Simulation summary

KScN2I2 (P4/mbm) | optB88-vdW | volume 30.7 Å³/atom
MoMnB2 (I-4m2, no. 119), constrained to the WMoB2 lattice | DFT-r2SCAN | density of states within about 0.2 eV of the Fermi level 0.423 states/eV per atom | spin polarisation near the Fermi level -5.36 % | largest spin moment on one atom 2.675 μB
PbMgSe2 (P3m1, no. 156) | DFT (LDA) | mean electron mass 0.38 m_e
ordered TiSi0.75Ge0.25 (P2/m, no. 10), at 15 gigapascals | DFT-PBEsol | volume 13.2 Å³/atom
VTi2HfO8 (P-4m2, no. 115) | vdW-DF2 (remark: doubtful: it includes the strain energy of another functional's geometry) | energy of formation -3.27 eV/atom
ZrS2 (P-3m1, no. 164) | PBE+D3(BJ) | lattice constant a 3.634 Å | lattice constant c 5.717 Å | density 3.946 g/cm³ | mean distance to the nearest neighbour 2.557 Å | shortest distance from S to its first shell of neighbours 2.557 Å | longest distance from S to its first shell of neighbours 2.557 Å; vs experimental value: a = 3.69, c = 5.87 Å (CdI2 type), density 3.82 g/cm³ (pycnometry)
TaZrGe2 (Pmm2, no. 25) | DFT-PBEsol | lattice constant a 3.056 Å | lattice constant b 4.318 Å | lattice constant c 5.356 Å | density 9.807 g/cm³ | mean distance to the nearest neighbour 2.775 Å | shortest distance from Ta to its first shell of neighbours 2.751 Å
ordered K0.8Na0.2Cl (C2/m, no. 12), +1% (001) biaxial strain | HSE06@PBE | theoretical smallest direct gap 6.221 eV
BeGeCTe (I2_12_12_1, no. 24), uniaxial ε_[100] = -2.4%, ε⊥ = 0 | PET-OMAD-S (machine-learned potential) | energy relative to the unstrained cell 4.307 meV/atom | uniaxial stress, positive in tension -3.304 GPa
ordered Sn0.5Ge0.5Se, two-dimensional structure, +1.6% in-plane uniaxial strain perpendicular to the shortest lattice vector | DFT-PBEsol | lowest optical phonon at the zone centre (negative if imaginary) 59.19 cm⁻¹
YNaAsBr (R3m, no. 160), at 2 gigapascals | PET-OMAD-S (machine-learned potential) | volume 25.0 Å³/atom
ordered Ga0.625Al0.375N (Cm, no. 8) | DFT-PBEsol | hole mass (harmonic mean over directions) 0.667 m_e
Al2CuAg (R3m, no. 160), -2% (11-20) biaxial strain | PET-MAD-S 1.6 (machine-learned potential) | volume 14.8 Å³/atom
ScAgTi2O6 (I-42m) | PET-OMat-S (machine-learned potential) (remark: without LO-TO splitting) | top optical phonon 777 cm-1
Pd2Pt4Si3 (Amm2, no. 38) | DFT-r2SCAN (remark: doubtful: it includes the strain energy of another functional's geometry) | energy of formation -0.65 eV/atom
ordered Cs1.5K0.5AgAs (Pm, no. 6) | RPBE (remark: doubtful) | hole mass (harmonic mean over directions) 1.838 m_e
Cr2Se3 (R-3) | DFT (LDA) (remark: without LO-TO splitting) | top optical phonon 273 cm-1
NiMo3 (Pm-3m, no. 221) | DFT-PBEsol | elastic constant C44 147.8 GPa | Poisson's ratio (Hill average) 0.348 | longitudinal speed of sound in a polycrystal 6.110 km/s | transverse speed of sound in a polycrystal 2.950 km/s | elastic Debye temperature 409.2 K
ordered Ca0.5Sr0.5ZrO3 (P4/mmm, no. 123) | DFT-PBE (remark: doubtful) | hole mass (harmonic mean over directions) 1.299 m_e
TaO2F (P4/mmm), -3.6% uniaxial strain along [001], other dimensions held | PET-MAD-S 1.6 (machine-learned potential) (remark: without LO-TO splitting) | top optical phonon 636 cm-1
SiC (P-6m2, no. 187) | rev-vdW-DF2 | volume 13.8 Å³/atom; vs experimental value: SiC (24-layer polytype, R3m): volume 10.37 Å³/atom (diffraction)
Fe2BiScO6 (R3, no. 146), AFM, alternating (0001) planes | DFT-PBE | largest spin moment on one atom 3.513 μB | energy relative to the ferromagnetic start -344.8 meV per Fe atom
ordered W0.25Mo0.75SSe (P3m1, no. 156) | PET-OMAD-S+D3(BJ) (machine-learned potential) | volume 17.5 Å³/atom
Ba2LaSbO6 (R-3), +2.25% shear strain between [1-100] and [11-20] | DFT-r2SCAN | mean distance to the nearest neighbour 2.192 Å | shortest distance from La to its first shell of neighbours 2.351 Å | longest distance from La to its first shell of neighbours 2.371 Å
ordered SnGe1.5Si0.5N4 (C2/m, no. 12) | DFT-PBE | energy of formation 0.06 eV/atom
YScO3 (P63/mmc), +1.2% biaxial strain in the (10-10) plane | DFT-PBE | lattice constant c 12.51 Å | density 4.355 g/cm³ | mean distance to the nearest neighbour 2.118 Å | shortest distance from O to its first shell of neighbours 2.058 Å | longest distance from O to its first shell of neighbours 2.320 Å | strain normal to the (10-10) plane -1.081 %; vs experimental value: unstrained YScO3 (perovskite, Pnma): density 4.931 g/cm³ (from unit-cell volume)
ordered AlTe0.25Se0.5S0.25, two-dimensional structure | DFT-PBEsol (remark: doubtful) | electron affinity 3.90 eV
ordered Ga0.5Al0.5Sb (F-43m, no. 216) | PET-OMat-S (machine-learned potential) | energy of formation -0.14 eV/atom
ordered InSe0.5S0.5, two-dimensional structure, +1% in-plane uniaxial strain perpendicular to the shortest lattice vector | PBE0@PBE | ionization energy 6.97 eV
SnBaO2 (Cmc2_1, no. 36) | DFT (LDA) (remark: doubtful) | mean electron mass 0.53 m_e
CuPt-ordered Ga2PAs (R3m), on the lattice of Al2PAs | DFT (LDA) | lowest optical phonon at the zone centre (negative if imaginary) 69.24 cm⁻¹
MgAu4Ge (P-6m2, no. 187) | SevenNet-l3i5 (machine-learned potential) | bulk modulus 99 GPa